When Gd2O3 (C2/m) is measured, the density is 8.298 g/cm³ (monoclinic). With DFT (r2SCAN), we obtain for monoclinic Gd₂O₃ a density of 8.32 g/cm³, an energy above competing phases of 21 meV/atom and a cohesive energy of 7.01 eV/atom. Calculations on a (210)-oriented NbTe₄ surface (P4/mcc) with r2SCAN+rVV10 yield a surface energy of 0.31 J/m2. Experiment gives ZnP2 (P41212) a volume of 19.99 Å³/atom (diffraction). Calculations on monoclinic ZnP₂ with DFT (r2SCAN) yield a volume of 19.6 Å³/atom. With DFT (r2SCAN), we obtain for La11Cr4ThN20 (P4) a shear modulus of 71 GPa and a Young's modulus of 178 GPa. With DFT (r2SCAN), we obtain for Zn₁₅Ti₁₆GeO₄₈ (R3) a density of 5.17 g/cm³, an energy above competing phases of 33 meV/atom and a cohesive energy of 5.59 eV/atom. With r2SCAN+rVV10, we obtain for MgScInS4 (Imma) a magnetic moment of 0.00 μB/atom. With DFT (r2SCAN), we obtain for Ba₄Ni₂Ir₃In (P2/m) a volume of 33.2 Å³/atom. With DFT (r2SCAN), we obtain for CuMg₃AlS₅ (R3m) a magnetic moment of 0.00 μB/atom. With an estimate of Ce³⁺'s light (PBEsol ΔSCF and a learned potential's force constants, scaled to measurement), we obtain for YAl(BO3)2 (R-3) an estimated energy of Ce³⁺'s 5d-4f emission of 3.64 eV. Measurements on MnNiSi (Pnma) find a saturation moment per atom of 0.8733 μB (saturation magnetization). Calculations on TiNiSi-type MnNiSi with DFT (r2SCAN) yield a largest atomic moment of 3.15 μB, a magnetisation of 0.99 T, a size of the spin polarisation at Fermi level of 10 % and a lead of parallel spins over the best other order of 55 meV per magnetic atom. With r2SCAN+rVV10, we obtain for a (0001)-oriented KBC₇ surface (P6̄m2) a surface energy of 0.48 J/m2. Calculations on RbTl3V2O7 (P3m1) with DFT (r2SCAN) yield a formation energy of -1.99 eV/atom. Calculations on KVO3·H2O (P212121) with DFT (r2SCAN) yield a volume of 12.5 Å³/atom. With the study of doping limits (r2SCAN, against HSE06's band edges), we obtain for ordered Mg₀.₇₅Zn₀.₂₅Te (I4̄2m) a n-type doping limit below the conduction-band bottom of 0.33 eV. Calculations on Li₂HoYTe₄ (P3̄m1) with r2SCAN+rVV10 yield a volume of 28.1 Å³/atom. With DFT (r2SCAN), we obtain for a (101̄2)-oriented Pd₂₀In₄B₃ surface (P3̄m1) a surface energy of 1.47 J/m2.